DFT results

formula	space group	system	experimental value	method	remark	result
Fe3CoPt3Ni5	Pmmm	-	-	LDA	-	net magnetization 1.22 μ_B/atom
NiZr₂	I4/mcm	-	formation enthalpy -93.5 kJ/mol (by direct synthesis calorimetry)	SevenNet-l3i5 (machine-learned potential)	-	E_form -0.33 eV per atom
GaAlNP	Pmm2	-	-	BLYP	doubtful	DOS within ~0.2 eV of EF 0.026 states/eV per atom
In₂PAs	R3m	-	-	HSE06	-	theoretical bandgap energy 0.55 eV
HfMg₄SiO₈	C2/m	ε_[010] = -1%, uniaxial	-	PBE	-	first-shell O bond distance (max.) 2.139 Å; mean lateral strain ε_lat 0.282 %
RbF	P6₃/mmc	-	-	PET-MAD-S 1.6 (machine-learned potential)	-	lowest Γ-point phonon frequency excluding acoustic modes (imaginary reported as negative) 63.55 1/cm
ZnAgMn₆N₂	P4/mmm	ε_[110] = +1%, uniaxial	-	LDA	-	length of lattice vector a 3.733 Å; c 7.538 Å; ρ_calc 8.393 g/cc; mean distance to the closest neighbouring atom 2.017 Å; distance from manganese to the closest atom in its first coordination shell 1.868 Å; first-shell Mn bond distance (max.) 1.901 Å
Cs2Sn2Cl3I3	P-4m2	-	-	PBE	doubtful: the gap is so narrow that the bands may be inverted	effective mass of electrons 0.10 m0